* Mn2CsSbO [I4mm]: r2SCAN+rVV10 average volume per atom 23.3 Å^3/atom
* NbBr4 [Fdd2]: r2SCAN+D4 net magnetic moment μ 0.00 μ_B/atom
* Ni3MnC [Pm-3m]: DFT-PBE E_form 0.08 eV/atom
* NiMn2PtO6 [Cmmm]: r2SCAN+U modulus of rigidity (G) 82 GPa, Young's modulus (Y) 215 GPa
* MgSn2F6 [P3m1]: r2SCAN+rVV10 theoretical density 4.73 g/cm3, energy above the convex hull of competing phases 31 meV per atom, E_coh per atom 4.45 eV/atom
* NbNaCl6 [P21]: r2SCAN+rVV10 average volume per atom 25.3 Å^3/atom; vs measured: NbNaCl6 (P21/c): volume 26.04 Å³/atom (diffraction)
* HgPbF4 [I41/amd]: r2SCAN+rVV10 lowest optical phonon frequency at Γ 67 cm-1, highest phonon frequency at Γ with the non-analytical term correction 354 cm-1
* Cr3B2O6 [P2/m]: r2SCAN+U theoretical density 3.39 g/cm3, energy above the convex hull of competing phases 154 meV per atom
* Li6Mn4Sb5 [I-4]: DFT-PBE largest atomic magnetic moment 3.94 μ_B, magnetization 0.00 T, unsigned degree of spin polarisation at EF 0.0 %, min(E_non-FM) − EFM -52 meV per magnetic atom
* cotunnite HfO2 [Pnma]: DFT-r2SCAN theoretical density 11.76 g/cm3, energy above the convex hull of competing phases 116 meV per atom, E_coh per atom 7.70 eV/atom; vs measured: HfO2 (phase not stated): cohesive energy 7.815 eV per atom (heats of formation); HfO2 (tetragonal, P42/nmc): density 10.01 g/cm³ (high-temperature phase)
* cristobalite-like GeSe2 [I-42d]: DD-r2SCANH with spin-orbit coupling theoretical electronic band gap 2.75 eV; vs measured: GeSe2 (amorphous): optical gap 2.1 eV (298 K)
* Au3BiI6 [R3]: r2SCAN+rVV10 theoretical density 6.77 g/cm3, energy above the convex hull of competing phases 52 meV per atom, E_coh per atom 2.44 eV/atom
* chalcopyrite CuBS2: an optimally tuned hybrid (PBE-based) short-range HFX fraction αSR (tuned) 24.6 %, spread of the Wannier function used for tuning 3.57 Å²
* AgCs2F6 [I4/mmm]: r2SCAN+rVV10 theoretical density 4.58 g/cm3, energy above the convex hull of competing phases -63 meV per atom, E_coh per atom 3.19 eV/atom
* ZnBaSi [P-6m2]: DFT-PBEsol net magnetic moment μ 0.00 μ_B/atom
* Na2MnO2 [Cccm]: DFT-r2SCAN average volume per atom 13.4 Å^3/atom